First-principles data

Crystal, Symmetry, Case, Theory, Remark, Result, experiment
10H-SiC, P3m1, under uniaxial strain of +2% in the [0001] direction, DFT-PBEsol, -, "hole mass (harmonic mean over directions) 0.702 m_e; energy relative to the unstrained cell 6.559 meV/atom; uniaxial stress, positive in tension 10.32 GPa", unstrained SiC (phase not stated): hole mass 1 m_e
KLaSn2Se6, P4/mmm, -, PET-OMat-S (machine-learned potential), -, lowest optical phonon at the zone centre (negative if imaginary) -53.36 cm⁻¹, -
InAl5N3As3, P3m1, pressure: 4 GPa, PBE+D3(BJ), -, computed band gap 0.00 eV, -
Bi2Te3, -, 2D slab, PBE+D3(BJ), -, computed smallest direct gap 1.437 eV, -
Al3GaP4, I422, at 3 GPa, revPBE, -, density of states within about 0.2 eV of the Fermi level 0.394 states/eV per atom, -
Ba2ZrHfO6, Fm-3m, -, DFT-HSE06, -, computed band gap 4.90 eV, -
Pb3Cd2Se5, C2/m, (001) in-plane biaxial strain of -1%, DFT-r2SCAN, -, volume 26.6 Å³/atom, -
PbSi5C6, P3m1, -, r2SCAN+D3(BJ), doubtful: it includes the strain energy of another functional's geometry, formation energy 0.08 eV/atom, -
Cd4S3Te, Cm, -, DFT-PBEsol, -, lattice constant a 15.62 Å; lattice constant b 4.237 Å; lattice constant c 7.303 Å; density 5.232 g/cm³; mean distance to the nearest neighbour 2.557 Å; β of the conventional cell 117.8 °, -
InGaAlAs3, P3m1, "+5.4% shear, axes [0001] and [11-20]", GW (G₀W₀@PBE), -, computed smallest direct gap 0.536 eV, -
ferberite (FeWO4), -, FM spin arrangement, DFT-r2SCAN, -, net magnetic moment 0.67 μB/atom, -
GeSi3C3Sn, P3m1, (10-10) in-plane biaxial strain of +0.75%, CHGNet 0.3.0 (machine-learned potential), -, volume 14.1 Å³/atom, -
Ba2Hf2O5S, I4/mmm, "-2.25% uniaxial deformation along [110], cell otherwise fixed", DFT-PBE, -, mean distance to the nearest neighbour 2.301 Å; shortest distance from O to its first shell of neighbours 2.066 Å; longest distance from O to its first shell of neighbours 2.128 Å, -
HfO2, Pca21, -, WC, -, mean electron effective mass 1.91 m_e, -
dolomite-type BaB2TiO6, R-3, under uniaxial strain of +1% in the [0001] direction, DFT-PBEsol, -, mean transverse strain -0.199 %, -
InGaS2, P-6m2, under uniaxial strain of -3.6% in the [0001] direction, PET-OMAD-S+D3(BJ) (machine-learned potential), -, "energy relative to the unstrained cell 4.753 meV/atom; uniaxial stress, positive in tension -2.030 GPa", -
Ba2NbSnO6, I4/m, -, DFT-PBEsol, -, formation energy -2.62 eV/atom, -
MgHgSe2, R3m, (0001) in-plane biaxial strain of +1.6%, HSE06@PBE, -, computed smallest direct gap 0.896 eV, -
Sc5InN6, C2/m, -, SevenNet-l3i5 (machine-learned potential), without LO-TO splitting, highest zone-center phonon frequency 642 cm-1, -
AlTaO4, C2/m, "+4.5% shear, axes [010] and [001]", DFT-PBE, -, mean distance to the nearest neighbour 1.884 Å; shortest distance from Al to its first shell of neighbours 1.842 Å; longest distance from Al to its first shell of neighbours 2.006 Å, -
V3Cu3C, Fd-3m, -, DFT-PBE, -, largest spin moment on one atom 0.000 μB, -
rutile GeO2, P42/mnm, +1.6% uniaxial strain along [100], DFT-PBE, -, computed smallest direct gap 1.241 eV, "unstrained GeO2 (rutile, P42/mnm): band gap 4.6 eV"
Pb2SSe, R-3m, -, DFT-PBEsol, doubtful: it includes the strain energy of another functional's geometry, energy relative to the R3m structure -297.3 meV/atom, -
B2 RuAl, Pm-3m, -, DFT-r2SCAN, without LO-TO splitting, highest zone-center phonon frequency 326 cm-1, -
NaBiTi2O6, P4/mmm, -, DFT-r2SCAN, -, volume 11.6 Å³/atom, -
ZrTiS4, P-3m1, (0001) in-plane biaxial strain of -1.2%, DFT (LDA), without LO-TO splitting, highest zone-center phonon frequency 386 cm-1, -
ZnSiO3, R32, -, DFT-PBE, doubtful, hole mass (harmonic mean over directions) 1.335 m_e, -
CuCl2, -, "2D slab, uniaxial strain of -1.5% in the sheet plane, transverse to the shortest primitive vector", DFT-r2SCAN, -, computed band gap 0.80 eV, -
TaWAs2, Pmm2, -1.2% biaxial strain in the (100) plane, PET-OMat-S (machine-learned potential), without LO-TO splitting, highest zone-center phonon frequency 269 cm-1, -
In4Ga4S3Se5, P3m1, "+6.75% shear, axes [1-100] and [0001]", r2SCAN+D3(BJ), doubtful: the cell's symmetry or starting geometry may have kept it from a lower structure, mean electron effective mass 0.16 m_e, -
Ta2O5, P21/m, -, PBE+rVV10L, -, computed smallest direct gap 3.225 eV, "Ta2O5 (Amm2): band gap 4.0 eV (powder, diffuse reflectance)"
YNiC2, Amm2, (001) in-plane biaxial strain of -1%, DFT-r2SCAN, -, longest distance from Ni to its first shell of neighbours 1.980 Å; strain normal to the (001) plane 0.733 %, -